Computed values

| compound | symmetry | case | observed | theory | result |
|---|---|---|---|---|---|
| K3PBr6 | Fm-3m | at 1 GPa | - | HSE06 | calculated direct band gap 3.318 eV |
| TiSnS4 | #156 | (0001) biaxial strain, ε = +2% | - | HSE06 | calculated direct band gap 1.130 eV |
| RbCaBr2I | #51 | - | - | r2SCAN | calculated direct band gap 4.171 eV |
| LaZrNO2 | #51 | under an applied pressure of 10 GPa | LaZrNO2 (Pnma) at ambient pressure: band gap 2.8 eV | r2SCAN | calculated direct band gap 1.761 eV |
| SnSi7C8 | Cm | +4.5% shear strain between [001] and [010] | - | LAK | calculated direct band gap 2.397 eV |
| ScInAl2N4 | I-4 | +1.2% uniaxial strain along [001] | - | LDA | calculated direct band gap 2.811 eV |
| WO3 | P4/nmm | - | WO3 (P21/c): smallest direct gap 3.5 eV (direct optical gap, photoelectrochemical) | PBEsol | calculated direct band gap 0.521 eV |
| WMoSe2Te2 | P3m1 | +4.5% shear strain between [11-20] and [0001] | - | GW (G₀W₀@PBE) | calculated direct band gap 1.563 eV |
| ordered GaP0.4As0.6 | #119 | (001) biaxial strain, ε = -0.8% | unstrained GaP0.4As0.6 (alloy, F-43m): band gap 1.91 eV (300 K) | PBE | calculated direct band gap 0.597 eV |
| YCrO3 | Pnma | spins alternating (010) planes | YCrO3 (orthorhombic perovskite, Pnma): ordered moment 2.45 μB (for Cr, 12 K, neutron powder diffraction) | HSE06 | calculated direct band gap 4.035 eV; maximum local spin moment 2.859 μ_B |
| ordered CdS0.5Te0.5 | #156 | +1.5% (0001) biaxial strain, out-of-plane dimension fixed | - | HSE06 | calculated direct band gap 0.690 eV |
| Cs2Pb2Cl3Br3 | #99 | - | CsPbBr1.5Cl1.5 (alloy, Pnma): band gap 2.72 eV | PBEsol+D3(BJ) | calculated direct band gap 1.875 eV |